Computed values

We ran r²SCAN on CuPt-type Ga<sub>2</sub>AsSb ([0001] axis strained uniaxially by +1.5%) and found that its a is 4.167 Å, its cell length c is 20.79 Å, its density is 5.356 g cm⁻³, its average nearest-neighbor distance is 2.520 Å, its minimum first-shell distance around As is 2.474 Å and its largest As–ligand distance in the first coordination shell is 2.531 Å.
We ran PBE on Tb<sub>2</sub>Pt<sub>3</sub>Ni<sub>4</sub>In<sub>16</sub> (Cmmm) and found that its a is 12.14 Å, its lattice constant b is 20.09 Å and its cell length c is 4.395 Å.
When Mn<sub>4</sub>Al<sub>13</sub>Ge<sub>4</sub> (F-43m) is calculated with PBE, the a is 10.96 Å.
We ran PBE+U on Li<sub>2</sub>MnV<sub>2</sub>O<sub>7</sub> (Cmcm) and found that its a is 17.70 Å, its lattice constant b is 5.191 Å and its cell length c is 5.347 Å.
When CaCu5-type YCo<sub>5</sub> is calculated with PBE, the a is 4.912 Å, the cell length c is 3.945 Å, the density is 7.726 g cm⁻³, the average nearest-neighbor distance is 2.497 Å, the minimum first-shell distance around Y is 2.836 Å and the largest Y–ligand distance in the first coordination shell is 3.150 Å. When YCo5 (P6/mmm) is measured, a = 4.94, c = 3.98 Å and the density is 7.6 g/cm³ (X-ray density).
When ZrMoN2 (R-3m) (-0.75% biaxial strain in the (0001) plane) is calculated with PBEsol, the a is 3.140 Å, the cell length c is 15.04 Å, the density is 8.346 g cm⁻³, the average nearest-neighbor distance is 2.197 Å, the minimum first-shell distance around Mo is 2.190 Å and the largest Mo–ligand distance in the first coordination shell is 2.190 Å.
We ran PBEsol on FeMnCdPb (P4mm) and found that its a is 3.404 Å, its cell length c is 6.002 Å, its density is 10.28 g cm⁻³, its average nearest-neighbor distance is 2.808 Å, its minimum first-shell distance around Pb is 2.839 Å and its largest Pb–ligand distance in the first coordination shell is 3.404 Å.
We ran PBEsol on HgSnN<sub>2</sub> (R3m) and found that its a is 3.570 Å, its cell length c is 17.67 Å, its density is 8.873 g cm⁻³, its average nearest-neighbor distance is 2.108 Å, its minimum first-shell distance around N is 2.021 Å and its largest N–ligand distance in the first coordination shell is 2.367 Å.
When Ga<sub>3</sub>B<sub>2</sub>As<sub>5</sub> (R3m) is calculated with PBEsol, the a is 3.752 Å, the cell length c is 46.58 Å, the density is 5.311 g cm⁻³ and the average nearest-neighbor distance is 2.235 Å.
We ran PBEsol on MoSiC2 (P63mc) and found that its a is 3.091 Å, its cell length c is 11.12 Å, its density is 5.347 g cm⁻³, its average nearest-neighbor distance is 1.925 Å, its minimum first-shell distance around Si is 1.873 Å and its largest Si–ligand distance in the first coordination shell is 1.942 Å.
We ran rev-vdW-DF2 on AsF5 (I4/m) (remark: doubtful) and found that its a is 6.444 Å, its average nearest-neighbor distance is 1.775 Å and its minimum first-shell distance around F is 1.743 Å.
When Fe<sub>3</sub>PtNi<sub>8</sub> (Pmmm) is calculated with PBEsol, the a is 3.541 Å, the lattice constant b is 3.542 Å, the cell length c is 10.58 Å, the density is 10.41 g cm⁻³, the average nearest-neighbor distance is 2.470 Å and the minimum first-shell distance around Ni is 2.459 Å.
When H12CuSnN2O6 (P-1) (-3% biaxial strain in the (100) plane) is calculated with r2SCAN+D3(BJ), the a is 4.857 Å, the lattice constant b is 5.346 Å, the cell length c is 6.406 Å, the density is 3.356 g cm⁻³, the average nearest-neighbor distance is 1.093 Å and the minimum first-shell distance around Sn is 2.046 Å.
When LiAgF4 (P21/c) (+4.5% uniaxial strain along [100]) is calculated with PBEsol, the a is 5.616 Å, the lattice constant b is 7.232 Å, the cell length c is 8.910 Å, the density is 3.886 g cm⁻³, the average nearest-neighbor distance is 1.913 Å and the minimum first-shell distance around Ag is 1.913 Å.
When AlNbP<sub>2</sub>Cl<sub>2</sub> (P2/m) is calculated with PBEsol, the a is 5.284 Å, the lattice constant b is 3.285 Å, the cell length c is 6.603 Å, the density is 3.837 g cm⁻³, the average nearest-neighbor distance is 2.319 Å and the β angle of the conventional unit cell is 107.4 °.
We ran PBE on TiNbRu2 (Pmma) and found that its a is 4.423 Å, its lattice constant b is 3.079 Å, its cell length c is 8.973 Å, its density is 9.319 g cm⁻³, its average nearest-neighbor distance is 2.646 Å and its minimum first-shell distance around Ru is 2.618 Å.
When TaNbN<sub>2</sub> (P-3m1) (+2.4% (0001) biaxial strain) is calculated with PBE, the a is 3.047 Å, the cell length c is 11.06 Å, the density is 11.27 g cm⁻³, the average nearest-neighbor distance is 2.231 Å, the minimum first-shell distance around Nb is 2.232 Å and the largest Nb–ligand distance in the first coordination shell is 2.247 Å.
When GaAlNP (Pmm2) ([100] axis strained uniaxially by +1%) is calculated with PBE, the a is 3.545 Å, the lattice constant b is 3.573 Å, the cell length c is 4.920 Å, the density is 3.775 g cm⁻³, the average nearest-neighbor distance is 2.089 Å and the minimum first-shell distance around N is 1.984 Å.
When Ga<sub>5</sub>As<sub>3</sub>Sb<sub>2</sub> (R3m) is calculated with PBE, the a is 4.204 Å, the cell length c is 51.47 Å, the density is 5.167 g cm⁻³ and the average nearest-neighbor distance is 2.528 Å.
When ScCuTe<sub>2</sub> (P3m1) ([11-20] axis strained uniaxially by +2%) is calculated with PBE, the a is 4.234 Å, the cell length c is 6.756 Å, the density is 5.683 g cm⁻³, the average nearest-neighbor distance is 2.673 Å, the minimum first-shell distance around Sc is 2.908 Å and the largest Sc–ligand distance in the first coordination shell is 3.041 Å.
We ran r²SCAN on IrCoSi<sub>4</sub> (R-3m) (at 1.5 GPa) and found that its a is 3.844 Å, its cell length c is 19.32 Å, its density is 7.326 g cm⁻³, its average nearest-neighbor distance is 2.305 Å and its ⟨d<sub>NN</sub>⟩ (Ir site, 8-fold coordination) is 2.442 Å.
We ran PBE on NiAl<sub>2</sub> (Immm) (-2.4% (001) biaxial strain) and found that its a is 3.083 Å, its lattice constant b is 3.133 Å, its cell length c is 8.253 Å, its density is 4.693 g cm⁻³, its average nearest-neighbor distance is 2.546 Å and its minimum first-shell distance around Ni is 2.546 Å.
We ran rev-vdW-DF2 on Ge<sub>2</sub>VSbTe<sub>5</sub> (P3m1) (-2.25% (0001) biaxial strain) and found that its a is 4.066 Å, its cell length c is 17.02 Å, its density is 6.513 g cm⁻³, its average nearest-neighbor distance is 2.851 Å, its minimum first-shell distance around V is 2.747 Å and its largest V–ligand distance in the first coordination shell is 2.828 Å.
When In<sub>2</sub>Ga<sub>5</sub>N<sub>7</sub> (I-4m2) (-0.8% (001) biaxial strain) is calculated with PBEsol, the a is 3.241 Å, the cell length c is 32.95 Å, the density is 6.490 g cm⁻³, the average nearest-neighbor distance is 1.979 Å, the minimum first-shell distance around Ga is 1.951 Å and the largest Ga–ligand distance in the first coordination shell is 1.960 Å.
When Ta<sub>2</sub>NbWO<sub>8</sub> (Imm2) (-0.8% (001) biaxial strain) is calculated with PBEsol, the a is 6.897 Å, the lattice constant b is 6.900 Å, the cell length c is 5.773 Å, the density is 9.266 g cm⁻³, the average nearest-neighbor distance is 1.984 Å and the minimum first-shell distance around O is 1.949 Å.
When Hg<sub>2</sub>Cd<sub>2</sub>S<sub>3</sub>Se (P3m1) (-1% (11-20) biaxial strain) is calculated with r²SCAN, the a is 4.206 Å, the cell length c is 13.65 Å, the density is 6.291 g cm⁻³, the average nearest-neighbor distance is 2.566 Å, the minimum first-shell distance around S is 2.550 Å and the largest S–ligand distance in the first coordination shell is 2.576 Å.
We ran r²SCAN on GaSe (gallium(II) selenide) (I4/mcm) and found that its a is 7.792 Å, its cell length c is 6.266 Å, its density is 5.192 g cm⁻³, its average nearest-neighbor distance is 2.605 Å, its minimum first-shell distance around Ga is 2.429 Å and its largest Ga–ligand distance in the first coordination shell is 3.294 Å. Measurements on GaSe (hexagonal, layered) find a density of 5.03 g/cm³.
When Fe<sub>3</sub>Ni<sub>4</sub>Hg (Pmmm) (-0.8% (001) biaxial strain) is calculated with PBE, the a is 3.618 Å, the lattice constant b is 3.694 Å, the cell length c is 7.431 Å, the density is 10.08 g cm⁻³, the average nearest-neighbor distance is 2.507 Å and the minimum first-shell distance around Fe is 2.467 Å.
When delta2-molybdenum mononitride is calculated with PBE, the a is 2.858 Å, the cell length c is 5.678 Å, the density is 9.089 g cm⁻³, the average nearest-neighbor distance is 2.177 Å, the minimum first-shell distance around Mo is 2.177 Å and the largest Mo–ligand distance in the first coordination shell is 2.177 Å. As measured, MoN (phase not stated) has a density of 9180 kg/m³.
When Ca<sub>2</sub>NBr (calcium nitride bromide) (R-3m) is calculated with PBEsol, the a is 3.662 Å, the cell length c is 20.43 Å, the density is 3.654 g cm⁻³, the average nearest-neighbor distance is 2.589 Å, the minimum first-shell distance around Br is 3.049 Å and the largest Br–ligand distance in the first coordination shell is 3.049 Å. When Ca2NBr (R-3m) is measured, a = 3.717, c = 21.558 Å.
We ran PBE on Dy<sub>5</sub>Ni<sub>2</sub>In<sub>4</sub> (Pbam) and found that its a is 7.990 Å, its lattice constant b is 17.88 Å and its cell length c is 3.609 Å. Experimentally, it has a = 7.877, b = 17.842 Å (X-ray diffraction, on the paper's own axes).
When V<sub>3</sub>B<sub>4</sub> (Immm) (+1.6% (001) biaxial strain) is calculated with PBEsol, the a is 3.013 Å, the lattice constant b is 3.063 Å, the cell length c is 13.07 Å, the density is 5.399 g cm⁻³, the average nearest-neighbor distance is 1.958 Å and the minimum first-shell distance around B is 1.722 Å. Experimentally, V3B4 (Immm) has a = 2.986, b = 3.03, c = 13.18 Å (diffraction, on the paper's own axes). Experimentally, unstrained V3B4 (Cr3B4 type, Immm) has a density of 5.35 g/cm³.